DFT results

Compound, Symmetry, System, Method, Remark, Result, measured
defect chalcopyrite HgGa2Se4, -, +2% uniaxial strain along [001], GLLB-SC, -, hole mass (harmonic mean over directions) 0.300 m_e, -
TaMo3S5Te3, "Pm, No. 6", -, HSE06+D3(BJ), -, density of states within about 0.4 eV of the Fermi level 0.260 states/eV per atom, -
PbSn2Se2Te, "Cmc2_1, No. 36", -, r²SCAN, doubtful: it includes the strain energy of another functional's geometry, formation energy -0.4 eV per atom, -
MoRh2Pt, "Pmm2, No. 25", +0.75% uniaxial strain along [010], GGA-PBEsol, -, "density of states within about 0.2 eV of the Fermi level 1.049 states/eV per atom; mean Fermi velocity 3.558 10⁵ m/s; energy relative to the unstrained cell 1.025 meV/atom; uniaxial stress, positive in tension 2.921 GPa", -
Mg4Pt2PdZn, "R-3m, No. 166", -, HSE, -, volume 16 Å³ per atom, -
Pd5Cu2Sb, "I4/mmm, No. 139", -, PET-OMat-S (machine-learned potential), -, shear modulus (Hill average) 45.15 GPa; Young's modulus (Hill average) 123.1 GPa; elastic constant C11 209.5 GPa; elastic constant C12 104.4 GPa; elastic constant C13 137.4 GPa; elastic constant C33 171.9 GPa, -
CuZnHgBS4, I-4, -, r²SCAN, -, volume 18 Å³ per atom, -
CoAs, "P6_3/mmc, No. 194", -, PET-OMat-S (machine-learned potential), -, volume 14 Å³ per atom, CoAs (Cmcm): volume 13.43 Å³/atom (diffraction)
CaH2, "P4_2/mnm, No. 136", -, PBEsol+D3, -, theoretical band gap 3.0 eV, -
IrMn, "P4/mmm, No. 123", -, rVV10, -, magnetic moment 0.0 μB per atom, -
CaAu5Ga2, "Immm, No. 71", -, MACE-MPA-0 (machine-learned potential), -, volume 20 Å³ per atom, -
Ba3Bi2, "R-3c, No. 167", -, GGA-PBEsol, -, shear modulus (Hill average) 5.73 GPa; Young's modulus (Hill average) 15.78 GPa; elastic constant C11 32.73 GPa; elastic constant C12 21.40 GPa; elastic constant C13 17.35 GPa, -